How well do first-principles methods describe Li2Cu5Si4O14 (P-1)?

Volume
- calculated, DFT-HSE06: 11.09 Å³/atom
- calculated, DFT-r2SCAN: 10.83 Å³/atom
- calculated, r²SCAN+U: 10.81 Å³/atom
- calculated, r²SCAN+U+rVV10: 10.61 Å³/atom
- expt.: 10.82 Å³/atom (diffraction)